Task: estimate the r2SCAN result for monoclinic Pb2SnHgSe4 (P2/m).
Answer: volume 27.4 Å³ per atom

Q: What does PET-OMat-S (machine-learned potential) give for tetragonal RuFeIr6 (P4/mmm)?
A: The volume is 14.1 Å³ per atom.

Q: What does r2SCAN+D3(BJ) give for orthorhombic calcium orthostannate (Fddd) (on the lattice of Sr2SnO4)?
A: The calculated band gap is 2.78 eV.
Experimentally, unstrained Ca2SnO4 (Pbam) has a band gap of 5.05 eV.

Task: estimate the PBEsol result for monoclinic In5GaNAs5 (Cm) (at 2 GPa).
Answer: calculated band gap 0.00 eV

Task: estimate the r2SCAN result for orthorhombic Ti3CrC4 (Cmmm).
Answer: energy of formation -0.75 eV per atom

Task: estimate the r2SCAN result for tetragonal Ti7Ru (I4/mmm).
Answer: density 5.535 g/cm³, mean distance to the nearest neighbour 2.716 Å, lattice constant a 4.495 Å, lattice constant c 12.95 Å and mean distance from the Ti site to its first shell of neighbours 2.909 Å

Task: estimate the r2SCAN+D3(BJ) result for triclinic niobium pentaiodide (P-1) (at 8 GPa).
Answer: volume 30.1 Å³ per atom
When NbI5 (P-1) at ambient pressure is measured, the volume is 37.95 Å³/atom (diffraction).

Task: estimate the OFR2 result for tetragonal PtMn (P4/mmm) (remark: doubtful: the run may have ended in a false, metastable or unconverged electronic or spin state).
Answer: volume 14.2 Å³ per atom
Measurements on it find a volume of 14.66 Å³/atom (diffraction).

Q: What does LDA give for MgMnRu4Ga2 (P4/mmm)?
A: The net moment is 0.26 μB per atom.

Q: What does r2SCAN give for Cs4MgAs2 (R-3m)?
A: The energy of formation is -0.55 eV per atom.

Q: What does PBEsol give for L12 Fe3Ga?
A: The calculated band gap is 0.00 eV.

Q: What does PET-OMat-S (machine-learned potential) give for Co3Ti2Si (P-3m1)?
A: The shear modulus (Hill average) is 89.65 GPa, the Young's modulus (Hill average) is 230.8 GPa, the elastic constant C11 is 311.4 GPa, the elastic constant C12 is 119.1 GPa, the elastic constant C13 is 117.8 GPa and the elastic constant C33 is 295.4 GPa.